As measured, Sc2O3 (cubic, Ia-3) has a band gap of 6.0 eV. When tetragonal scandium(III) oxide in P-4m2 is calculated with DFT-PBEsol, the calculated smallest direct gap is 1.843 eV.
We ran DFT-PBEsol on delafossite AgTaN2 in R-3m (+1% biaxial strain in the (11-20) plane, other dimensions held) and found that its calculated smallest direct gap is 1.243 eV.
We ran DFT (LDA) on hexagonal ordered Si0.5Ge0.5 in P-6m2 (remark: doubtful: the gap is so narrow that the bands may be crossed or inverted) and found that its calculated smallest direct gap is 0.451 eV.
As measured, Si3N4 (γ, spinel, Fd-3m) has a band gap of 5.05 eV (direct). We ran HSEsol on beta-Si3N4 in P63/m (started as P63) and found that its calculated smallest direct gap is 5.892 eV.
We ran HSE06@PBE on 4H-germanium carbide in P6_3mc (P63mc before relaxation) and found that its calculated smallest direct gap is 4.171 eV.
We ran GW (G0W0@PBE) on rhombohedral scandium(III) chloride in R-3 (ε_biax = +4.5% in the (0001) plane) and found that its calculated smallest direct gap is 6.763 eV.
As measured, unstrained AgCl (Fm-3m) has a smallest direct gap of 5.15 eV. We ran GW (G0W0@LDA) on rocksalt silver(I) chloride in Fm-3m (at the lattice parameters of NaCl) and found that its calculated smallest direct gap is 4.336 eV.
We ran optB86b-vdW on triclinic ordered Si2.25Ge0.75N4 in P1 and found that its calculated smallest direct gap is 3.832 eV.
We ran GW (G0W0@PBE) on layered lithium cobaltate (+1% uniaxial strain parallel to [0001]) and found that its calculated smallest direct gap is 1.916 eV.
When LaBi2AlO6 in R3 is calculated with DFT-r2SCAN, the calculated smallest direct gap is 3.237 eV.
We ran DFT-PBE on orthorhombic Pb3ZrTi2O9 in Pmm2 and found that its calculated smallest direct gap is 2.309 eV.
We ran rev-vdW-DF2 on trigonal ordered WSe0.5Te1.5 in P3m1 (+1.2% uniaxial strain parallel to [11-20]) and found that its calculated smallest direct gap is 0.781 eV.
We ran PBE0@PBE on W2S3Te in P3m1 (-0.5% uniaxial strain along [1-100]) and found that its calculated smallest direct gap is 2.336 eV.
We ran DFT-HSE06 on Sn2GeSiO8 in P2/m (-2% biaxial strain in the (001) plane) and found that its calculated smallest direct gap is 3.599 eV.
In experiments on unstrained Al2O3 (α (sapphire), R-3c), the band gap is 8.8 eV. When rhombohedral aluminium oxide in R-3 (ε_biax = -3% in the (0001) plane) is calculated with DFT-PBE, the calculated smallest direct gap is 6.182 eV.
When monoclinic HfZrBr4Cl4 in P2 (+3% uniaxial strain parallel to [100]) is calculated with HSE06@PBE, the calculated smallest direct gap is 4.354 eV.
When orthorhombic Zn4SSe2Te in Pmm2 (-2% uniaxial strain parallel to [100]) is calculated with HSE03, the calculated smallest direct gap is 1.858 eV.
When monoclinic ordered Sc0.5Al0.5N in Cm (at the lattice parameters of InAlN2) is calculated with revTPSS, the calculated smallest direct gap is 3.384 eV.
When monoclinic In2GaAlAs3P in Cm (ε_biax = +1.2% in the (001) plane) is calculated with DFT-PBEsol, the calculated smallest direct gap is 0.410 eV.
Experimentally, unstrained CdF2 (Fm-3m) has a smallest direct gap of 8.4 eV. We ran DFT-r2SCAN on cubic cadmium(II) fluoride (under biaxial strain of +2.4% in the (111) plane, other dimensions fixed) and found that its calculated smallest direct gap is 3.835 eV.
When trigonal ordered Al0.5Ga0.5N in P3m1 (-1.5% strain along [1-100], no Poisson relaxation) is calculated with optB86b-vdW, the calculated smallest direct gap is 2.841 eV.
In experiments on GaP (F-43m), the smallest direct gap is 2.78 eV (298 K, at zone centre). When gallium(III) phosphide is calculated with GW (G0W0@PBE), the calculated smallest direct gap is 2.655 eV.
We ran WC on trigonal AlBN2 in P3m1 (ε_biax = -2% in the (0001) plane) and found that its calculated smallest direct gap is 4.524 eV.
When tetragonal NaAgCl2 in P4/mmm is calculated with LDA+SOC, the calculated smallest direct gap is 3.094 eV.
When trigonal Ga3PAs2 in P3m1 is calculated with DFT-PBEsol, the calculated smallest direct gap is 0.763 eV.
When ZrSSe in P3m1 is calculated with GW (G0W0@PBE), the calculated smallest direct gap is 2.065 eV.
When tetragonal GeSi5 in I-4m2 (ε_biax = -2.25% in the (001) plane) is calculated with HSE06@PBE, the calculated smallest direct gap is 1.303 eV.
We ran HSE06@PBE on orthorhombic barium hydride (+2.4% uniaxial strain parallel to [100]) and found that its calculated smallest direct gap is 4.389 eV.
When trigonal La2YLuO6 in P3m1 is calculated with revPBE, the calculated smallest direct gap is 3.569 eV.
We ran DFT (LDA) on hexagonal LaH2F in P6/mmm (+0.8% uniaxial strain parallel to [11-20]) and found that its calculated smallest direct gap is 1.711 eV.
We ran HSE06@PBE on tetragonal HfZrN2F2 in P-4m2 and found that its calculated smallest direct gap is 5.364 eV.
We ran DFT-PBEsol on orthorhombic HfTiSnSiO8 in Pmmm and found that its calculated smallest direct gap is 1.406 eV.